Computed values

With PET-MAD-S 1.6 (machine-learned potential), we obtain for Cu3VS2Se2 (Cmm2) a cell volume per atom of 20.8 A^3/atom.
Calculations on Y2Pd5Si2 (P4/mmm) with MACE-MPA-0 (machine-learned potential) yield a cell volume per atom of 17.4 A^3/atom.
Calculations on HfTa3Ge2 (No. 42) with GGA-PBEsol yield a cell volume per atom of 17.0 A^3/atom.
Calculations on ZrIr2In (No. 139) with r²SCAN+D3(BJ)-ATM yield a cell volume per atom of 17.0 A^3/atom.
Calculations on AgGaSe2 (No. 12) with PET-OMAD-S (machine-learned potential) yield a cell volume per atom of 19.6 A^3/atom. Measurements on AgGaSe2 (I-42d) find a volume of 24.42 Å³/atom (diffraction).
Calculations on Sc3ZnGa3Ge2 (No. 189) with r²SCAN+D3(BJ) yield a cell volume per atom of 17.2 A^3/atom.
Calculations on SrCa3Ir2Rh6 (R3m) with PET-OMAD-S (machine-learned potential) yield a cell volume per atom of 17.6 A^3/atom.
Calculations on YHf4Ru5 (P4/mmm) with PET-MAD-S 1.6 (machine-learned potential) yield a cell volume per atom of 17.6 A^3/atom.
With HSE, we obtain for BaSrCu2O3 (P-1) a cell volume per atom of 20.0 A^3/atom.
With GGA-PBEsol, we obtain for ordered PbSe0.4Te0.6 (No. 166) (remark: doubtful: it relaxed to a cell whose proportions differ from the given one's by over 8%) a cell volume per atom of 31.3 A^3/atom.
With GGA-PBEsol, we obtain for Co4NiPtAl6 (No. 12) a cell volume per atom of 11.9 A^3/atom.
With GGA-PBEsol, we obtain for TiNbMn4 (No. 164) a cell volume per atom of 12.4 A^3/atom.
Calculations on Sn2CdTeS2 (No. 63) with r²SCAN yield a cell volume per atom of 26.7 A^3/atom.
With GGA-PBEsol, we obtain for CaRuO3 (R-3c) a cell volume per atom of 11.1 A^3/atom. As measured, CaRuO3 (Pnma) has a volume of 11.29 Å³/atom (diffraction).
With PET-MAD-S 1.6 (machine-learned potential), we obtain for TiMo3 (No. 65) a cell volume per atom of 15.8 A^3/atom.
With r²SCAN, we obtain for YScRhPt (P4mm) a cell volume per atom of 18.8 A^3/atom.
With r²SCAN, we obtain for V7Mo2 (No. 12) a cell volume per atom of 13.8 A^3/atom.
Calculations on ordered Ba0.5Sr0.5Au3Ga2 (No. 191) with GGA-PBEsol yield a cell volume per atom of 20.5 A^3/atom.
Calculations on Rh4Ni2In2BC (No. 139) with r²SCAN yield a cell volume per atom of 13.0 A^3/atom.
With GGA-PBEsol, we obtain for CsRbLiDyBr6 (Pmmm) a cell volume per atom of 32.7 A^3/atom.
With r²SCAN, we obtain for Rb2AgPS4 (No. 2) a cell volume per atom of 27.7 A^3/atom.
Calculations on Ti4Ru3Cu (No. 69) with GGA-PBEsol yield a cell volume per atom of 14.1 A^3/atom.
With HSE, we obtain for Mg4Ag2Au4InHg (No. 10) a cell volume per atom of 18.5 A^3/atom.
Calculations on LaIr2Ge2 (No. 129) with r²SCAN yield a cell volume per atom of 18.7 A^3/atom.
Calculations on NaCd2InS4 (No. 8) with MACE-MPA-0 (machine-learned potential) yield a cell volume per atom of 26.9 A^3/atom.
With r²SCAN, we obtain for Ag4Al3 (R-3m) a cell volume per atom of 16.7 A^3/atom.
Calculations on CoPdNi4 (Cmmm) with r²SCAN (remark: doubtful: the cell isn't fully relaxed) yield a cell volume per atom of 11.4 A^3/atom.
Calculations on Pd4CuIn3 (No. 123) with r²SCAN yield a cell volume per atom of 16.4 A^3/atom.
With BEEF-vdW, we obtain for Mg3Y3PdAgAl (P-6) a cell volume per atom of 23.3 A^3/atom.
Calculations on HgSe (Pmn21) with r²SCAN yield a cell volume per atom of 27.6 A^3/atom. As measured, HgSe (F-43m) has a volume of 28.07 Å³/atom (diffraction).
With MACE-MPA-0 (machine-learned potential), we obtain for V6Ir3Rh (No. 38) a cell volume per atom of 13.5 A^3/atom.
With SevenNet-0 (machine-learned potential), we obtain for Rb5CuSb2 (R-3m) a cell volume per atom of 39.8 A^3/atom.